Simulation summary

compound & space group & case & method & remark & result & experiment \\
\hline
Na$_4$ZnP$_2$ & R$\bar{3}$m & on the lattice of Na4ZnAs2 & PBEsol & - & calculated band gap 0.72 eV & - \\
WPO$_4$ & Cmcm & at 15 GPa & PBEsol & doubtful: the cells may be in different spin or electronic states, so their differences needn't come from the stated change & volume 9.8 Å³/atom & - \\
WPt$_6$Ti$_5$ & Cmmm & - & PBEsol & - & volume 15.0 Å³/atom & - \\
scandium orthoaluminate (ScAlO$_3$) & P2$_1$/m & - & r²SCAN+D3(BJ) & - & volume 11.7 Å³/atom & ScAlO3 (Pnma): volume = 9.30 Å³/atom (diffraction) \\
niobium monophosphide (NbP) & Pnma & - & PET-OMat-S (machine-learned potential) & - & volume 15.4 Å³/atom & - \\
B11 TiAg & - & - & LAK & - & calculated band gap 0.00 eV & - \\
CsVCl$_6$ & C2/m & - & HISS & - & calculated smallest direct gap 2.544 eV; energy relative to the R-3m structure 0.83 meV/atom & - \\
ScMoN2 & Pmm2 & - & r2SCAN & - & volume 10.7 Å³/atom & - \\
PdPtSe$_4$ & Pca2$_1$ & - & r2SCAN & - & lattice constant a 6.244 Å; lattice constant b 12.33 Å; lattice constant c 6.222 Å; density 8.561 g/cm³; mean distance to the nearest neighbour 2.524 Å & - \\
Sc4GeAsTe2 & P2/m & - & HSE06 & - & bulk modulus 77 GPa & - \\
CdSr$_2$RhO$_5$ & Immm & -2.25% biaxial strain in the (001) plane, other dimensions held & PBEsol & - & density of states within about 0.2 eV of the Fermi level 0.232 states/eV per atom; energy relative to the unstrained cell 14.10 meV/atom; mean in-plane stress, positive in tension -7.313 GPa & - \\
Cd$_2$InSbO$_6$ & R3 & +2.25% uniaxial strain along [0001] & PBEsol & - & volume 12.7 Å³/atom & - \\